* 2H-SiC, 10 GPa: PBE volume 10.1 Å³/atom [lab value: SiC (P63mc) at ambient pressure: volume = 10.34 Å³/atom (diffraction)]
* BaNiAuAl2 [P4/nmm, tetragonal]: PBE largest spin moment on one atom 0.000 μB
* CoCuRh4O8 [F-43m, cubic], -2.25% uniaxial deformation along [001]: revPBE magnetic moment 0.26 μB/atom
* cubic PbTiO3 [Pm-3m, cubic], 3 GPa: PW91 volume 12.3 Å³/atom [lab value: PbTiO3 (P4mm) at ambient pressure: volume = 12.63 Å³/atom (diffraction)]
* In4AsSb3 [R3m, rhombohedral]: PBEsol lattice constant a 4.538 Å, lattice constant c 44.45 Å, density 5.652 g/cm³, mean distance to the nearest neighbour 2.751 Å
* CrH2 [Fm-3m, cubic]: PBEsol (remark: not the ground state) formation energy -0.03 eV/atom
* Pr2O3 [P6/mmm, hexagonal]: PBEsol density 5.427 g/cm³, mean distance to the nearest neighbour 2.354 Å, lattice constant a 6.117 Å, lattice constant c 3.114 Å, shortest distance from Pr to another atom 2.354 Å [lab value: Pr2O3 (hexagonal, P-3m1): density = 6.9 g/cm³ (298 K)]
* GeCo [Pm-3m], spins alternating (001) planes: LDA magnetic moment 0.00 μB/atom
* In4PAs3 [Pmm2, orthorhombic]: PET-MAD-S 1.6 (machine-learned potential) shear modulus (Hill average) 25.26 GPa, Young's modulus (Hill average) 66.13 GPa, Poisson's ratio (Hill average) 0.309, Vickers hardness (empirical estimate) 3.814 GPa, longitudinal speed of sound in a polycrystal 4.131 km/s, transverse speed of sound in a polycrystal 2.172 km/s
* Pb2BiNbO6 [P4/mmm, tetragonal]: PBE formation energy -1.54 eV/atom
* MoReS3Se [P-6m2, hexagonal]: PBE density of states within about 0.4 eV of the Fermi level 0.385 states/eV per atom
* Li2NiAs2 [Cmcm]: MACE-MPA-0 (machine-learned potential) formation energy -0.43 eV/atom